Simulation summary

- orthorhombic GeS, ε$_{biax}$ = -0.5% in the (100) plane: rev-vdW-DF2 volume 20.6 Å³ per atom [measured: unstrained GeS (Pnma): volume = 20.54 Å³/atom (diffraction)]
- SbVS$_4$ [#156], ε$_{biax}$ = -2% in the (0001) plane: PBE+D3(BJ) volume 19.3 Å³ per atom
- La$_2$YAl$_3$O$_9$ [#164], uniaxial strain ∥ [11-20]: +1.6%: SevenNet-l3i5 (machine-learned potential) volume 10.9 Å³ per atom
- ordered Pt$_2$Ge$_{1.5}$Si$_{1.5}$ [#187]: PBE volume 17.3 Å³ per atom
- Y2RhZn [P4/mmm], -1.5% biaxial strain in the (001) plane: WC volume 20.2 Å³ per atom
- Ta$_5$MoN$_6$ [#187], ε$_{biax}$ = +1.2% in the (0001) plane: r²SCAN volume 10.9 Å³ per atom
- MgCoF$_4$ [#65]: PBEsol+U volume 11.2 Å³ per atom
- CaZn$_3$O$_4$ [#38]: rigid-ion Morse (force field) volume 13.8 Å³ per atom
- ordered ZnS$_{0.5}$Se$_{0.5}$ [#115]: Stillinger-Weber (force field) volume 21.5 Å³ per atom
- TaNb3C2N2 [I4/mmm]: PET-OMat-S (machine-learned potential) volume 11.2 Å³ per atom
- Cd$_2$Hg$_2$SeTe$_3$ [#160], ε$_{biax}$ = -0.75% in the (0001) plane: r²SCAN volume 33.5 Å³ per atom
- ordered Mg$_{0.5}$Zn$_{0.5}$Se [#156]: PBEsol volume 24.3 Å³ per atom